HSE run on SnPtS4 (P3m1) finished: calculated bandgap energy = 1.69 eV
GGA-PBEsol run on L12 TiPt3, biaxial ε∥ = +1%, (110) plane (remark: doubtful: the k-mesh, or the interpolation on it, may be too coarse) finished: electronic density of states near the Fermi level (within about 0.2 eV) = 0.372 states/eV per atom
PBE+D3(BJ) run on chalcopyrite CuTlSe2, biaxial ε∥ = -0.75%, (001) plane finished: average volume per atom = 25.9 Å3/atom; vs measured: unstrained CuTlSe2 (I-42d): volume 24.81 Å³/atom (diffraction)
GGA-PBEsol run on InAuS3 (Cc, #9) finished: unit cell dimension a = 5.884 Å, cell parameter along the b axis = 12.62 Å, unit cell dimension c = 6.424 Å, ρ = 5.860 g/cm^3, mean nearest-neighbour distance = 2.398 Å, conventional unit-cell parameter β = 104.2 deg